{"formula": "GdNbO4", "sg": "C2/c", "case": "(010) surface, 5.5 Å film", "xc": "DFT (r2SCAN)", "surface energy σ [J m-2]": 1.2}
{"formula": "InRh₂Zr₂", "sg": "P4/mbm, #127", "case": "(100) facet, 11.2 Å slab", "xc": "r²SCAN+D3(BJ)-ATM+SOC", "work function Φ [eV]": 3.6}
{"formula": "ordered PtS₁.₅Se₀.₅", "sg": "C2/m, #12", "xc": "rev-vdW-DF2", "V/N [A^3/atom]": 21}
{"formula": "Zr₅P₂Se₄", "sg": "C2/m, #12", "case": "Pᵢ⁰, 33-atom cell, chemical potentials of the pure elements", "xc": "PET-OMAD-S (machine-learned potential)", "remark": "doubtful: it includes the strain energy of another functional's geometry", "defect formation energy [eV]": 1.2}
{"formula": "GaSc₃O", "sg": "Cmcm, #63", "case": "(110) facet, 9.5 Å slab", "xc": "r²SCAN+D3(BJ)-ATM", "surface energy σ [J m-2]": 1.6}
{"formula": "AgTaS₂", "sg": "P6₃/mmc, #194", "case": "(101̄0) facet, 8.5 Å slab", "xc": "DFT (r2SCAN)", "work function Φ [eV]": 4.3}
{"formula": "Mn₂As", "sg": "F4̄3m, #216", "xc": "DFT (r2SCAN)", "remark": "doubtful", "V/N [A^3/atom]": 15, "experimental value": "Mn2As (P4/nmm): volume = 14.86 Å³/atom (diffraction)"}
{"formula": "Pd₄Si", "sg": "P4/nbm, #125", "case": "(100) facet, 11.0 Å slab", "xc": "hybrid DFT (HSE06)", "calculated band-gap energy [eV]": 0.0}
{"formula": "Sn₂Mg₂GeO₈", "sg": "C2/m, #12", "xc": "MACE-MPA-0 (machine-learned potential)", "G_Hill [GPa]": 36.52, "Hill-averaged Young's modulus [GPa]": 96.90, "Hill-averaged Poisson ratio": 0.327, "longitudinal wave velocity of the polycrystalline aggregate [km s⁻¹]": 5.274, "shear sound speed (polycrystalline) [km s⁻¹]": 2.675, "elastic Debye temperature θD [K]": 388.0}
{"formula": "orthorhombic CuGeO₃", "sg": "Pmma, #51", "case": "isolated sheet, 1L nanosheet", "xc": "rVV10", "remark": "not the ground state", "cleavage energy Ecl [J m-2]": 0.8}
{"formula": "ZnBa₂O₃", "sg": "C2/c, #15", "case": "Mn(Zn), 1/4 substitution", "xc": "DD-r²SCANH", "remark": "doubtful: differences from other cells or methods may come from unequal k-meshes, smearings or other settings", "largest on-site spin moment [Bohr magnetons]": 4.434}
{"formula": "CoBaSi₂", "sg": "Pmmn, #59", "xc": "PBEsol+DMFT", "largest long-lived d-shell local moment in the paramagnetic state [Bohr magnetons]": 0.092, "largest instantaneous d-shell magnetic moment [Bohr magnetons]": 1.329, "quasiparticle mass enhancement 1/Z": 1.163}
{"formula": "AgCsCl₂", "sg": "P4/nmm, #129", "case": "(100) facet, 12.4 Å slab", "xc": "hybrid DFT (HSE06)", "calculated minimum vertical band gap [eV]": 4.100}
{"formula": "stannite Cu2HgGeS4", "sg": "I-42m", "case": "Ni substituting for Hg, 1 in 4", "xc": "GAM", "remark": "doubtful: it includes the strain energy of another functional's geometry", "substitution energy [eV]": 0.1}
{"formula": "RhTi₃Hf₂", "sg": "R3̄m, #166", "case": "Hf(Rh)⁰, 24-atom cell, chemical potentials of the pure elements", "xc": "DFT (r2SCAN)", "remark": "doubtful: it includes the strain energy of another functional's geometry", "defect formation energy [eV]": 3.9}
{"formula": "Cd8SSe7", "sg": "P3m1", "case": "neutral Cd vacancy (site 6 of 8), 48-atom cell", "xc": "hybrid DFT (HSE06)", "remark": "doubtful: the moment doesn't fit the electron count, so bands are partly filled on this k-mesh", "calculated widest band gap in the vicinity of the Fermi level [eV]": 1.089, "calculated gap between the highest occupied and lowest unoccupied levels [eV]": 0.000, "net magnetic moment of the simulation cell (spin only) [Bohr magnetons]": 0.500, "largest on-site spin moment [Bohr magnetons]": 0.112}
{"formula": "Pd₃Sc₂Mg", "sg": "P4/mmm, #123", "xc": "MACE-MPA-0 (machine-learned potential)", "G_Hill [GPa]": 33.85, "Hill-averaged Young's modulus [GPa]": 90.59, "C11 [GPa]": 122.0, "C12 [GPa]": 83.09, "C13 [GPa]": 77.38, "C33 [GPa]": 120.1}
{"formula": "Al₃Rh", "sg": "Pnma, #62", "xc": "optPBE-vdW", "N(E) within ~0.4 eV of EF [states/eV per atom]": 0.324}
{"formula": "Al₂InSb₃", "sg": "C2, #5", "case": "(100) facet, 6.7 Å slab", "xc": "DFT (r2SCAN)", "calculated minimum vertical band gap [eV]": 0.402}
{"formula": "SnPbS₂", "sg": "Pmmn, #59", "case": "(010) facet, 5.8 Å slab", "xc": "WC", "remark": "doubtful: it includes the strain energy of another functional's geometry", "surface energy σ [J m-2]": 0.1}
{"formula": "T′-CuLa₂O₄", "case": "Co(Cu), 1/5 substitution", "xc": "DFT-PBEsol", "N(E) within ~0.4 eV of EF [states/eV per atom]": 0.225, "degree of spin polarisation around EF [%]": -53.61, "net magnetic moment of the simulation cell (spin only) [Bohr magnetons]": 2.662, "largest on-site spin moment [Bohr magnetons]": 1.844}
{"formula": "Pd₄Hf₃", "sg": "R3̄, #148", "case": "Hf(Pd)⁰ (14-fold site), 28 atoms/cell", "xc": "DFT-PBEsol", "N(E) within ~0.4 eV of EF [states/eV per atom]": 0.794}
{"formula": "Ni₂PdTi₃", "sg": "P4/mmm, #123", "xc": "DFT-PBEsol", "lowest zone-center optical phonon frequency (negative if imaginary) [cm⁻¹]": 83.59}
{"formula": "Co₇Rh₂Ru₃", "sg": "P3m1, #156", "xc": "DFT-PBEsol", "lattice constant a [Å]": 2.600, "lattice parameter c [Å]": 24.24}
{"formula": "HgCuAgGeSe₄", "sg": "I4̄, #82", "case": "v(Ge)⁰, 32-atom cell, chemical potentials of the pure elements", "xc": "DFT-PBEsol", "defect formation energy [eV]": 2.5}
{"formula": "Pd₂La₂PAsO₂", "sg": "P4mm, #99", "xc": "DFT (r2SCAN)", "N(E) within ~0.4 eV of EF [states/eV per atom]": 0.379}
{"formula": "RhIr₃", "case": "(111)-cut slab, ca. 9 Å thick, outermost rhodium exchanged for iron", "xc": "hybrid DFT (HSE06)", "remark": "doubtful", "work function Φ [eV]": 5.4}
{"formula": "NbAu2", "sg": "Cmcm", "case": "(001) surface, 9.6 Å film", "xc": "DFT (LDA)", "calculated band-gap energy [eV]": 0.0}
{"formula": "ordered Sn₀.₅Ge₀.₅", "sg": "P6₃/mmc, #194", "case": "(101̄1) facet, slab thickness 10.9 Å, H-passivated", "xc": "optB88-vdW", "calculated minimum vertical band gap [eV]": 0.521}
{"formula": "CaSrNF", "sg": "R3m, #160", "case": "(112̄0) facet, 5.4 Å slab", "xc": "DFT-PBEsol", "surface energy σ [J m-2]": 1.2}
{"formula": "InBiSe2", "sg": "R3m", "case": "(11-20) surface, 8.4 Å film", "xc": "optB86b-vdW", "calculated minimum vertical band gap [eV]": 1.373}
{"formula": "CuBa₂P₂O₈", "case": "(001)-cut slab, ca. 13 Å thick, outermost oxygen exchanged for sulfur", "xc": "HISS", "largest on-site spin moment [Bohr magnetons]": 0.798}